First-principles data

Formula & Symmetry & Case & Functional & Remark & Result & experiment \\
\hline
beta-Cu2HgI4 & I-42m & -1.2% isotropic strain within the (100) plane & MACE-MPA-0 (machine-learned potential) & - & mean atomic volume 35.0 Å3/atom & unstrained Cu2HgI4 (I-42m): volume 32.45 Å³/atom (diffraction) \\
Zr4HfO10 & R-3m & - & GGA-PBE & - & electron effective mass 0.86 m₀ & - \\
thortveitite-type Sc2Si2O7 & - & (001) biaxial strain, ε∥ = +3%, ε⊥ = 0 & GGA-PBE & - & harmonic mean of the directional hole effective masses 2.133 m₀; mean in-plane normal stress in the tension-positive convention 9.330 GPa & - \\
Hf2Zr2NbN5 & Cm & - & PET-OMat-S (machine-learned potential) & - & ΔHf -1.66 eV per atom & - \\
ordered WSe1.5Te0.5 & Pmn21 & - & LDA & doubtful: it includes the strain energy of another functional's geometry & ΔHf -0.38 eV per atom & - \\
In2GaAlS6 & P-6m2 & at 2 GPa & HSE06@PBE & - & computed electronic band gap 1.20 eV & - \\
Bi4AsO4Br & C2/m & at 0.5 GPa & GGA-PBE & - & longest Bi bond length in the first coordination shell 2.434 Å; volumetric strain -1.143 % & - \\
galena (PbS) & Fm-3m & - & r²SCAN & - & theoretical density 7.457 g/cm³; average nearest-neighbor distance ⟨dNN⟩ 2.987 Å; cell parameter a 5.973 Å; ⟨dNN⟩ (Pb site, 6-fold coordination) 2.987 Å & density 7.596 g/cm³ (300 K), a = 5.92 Å (NaCl type, 298 K) \\
Co22B6Sb & Fm-3m & - & GGA-PBE & - & maximum atom-resolved spin moment 1.950 μ_B & - \\
SbBN2 & P-3m1 & +3% uniaxial strain along [0001] & rev-vdW-DF2 & - & computed minimum direct energy gap 2.180 eV & - \\
clinoenstatite-type MgGeO3 & - & uniaxial [001] strain of +2.4% & r²SCAN & - & harmonic mean of the directional hole effective masses 2.041 m₀ & - \\
CoCu & P3m1 & +1.5% isotropic strain within the (0001) plane & optB88-vdW & - & DOS within ~0.2 eV of EF 0.750 states/eV per atom; spin polarization near EF -55.16 %; maximum atom-resolved spin moment 1.580 μ_B; E_strain 4.925 meV per atom; mean in-plane normal stress in the tension-positive convention 4.929 GPa & - \\
InGaZnO4 & R3m & - & PET-MAD-S 1.6 (machine-learned potential) & - & mean atomic volume 11.6 Å3/atom & - \\
PdNb2S6 & - & sheet, -2% biaxial strain in its plane & rev-vdW-DF2 & - & DOS within ~0.2 eV of EF 0.160 states/eV per atom; E_strain 9.818 meV per atom; mean in-plane 2D stress (positive = tensile) -2.432 N/m & - \\
ordered Rb0.5Li0.5S & P3m1 & - & GGA-PBEsol & - & mean atomic volume 26.1 Å3/atom & - \\
ordered CeCl1.5Br1.5 & Pm & - & PBE+D3 & - & maximum atom-resolved spin moment 0.953 μ_B & - \\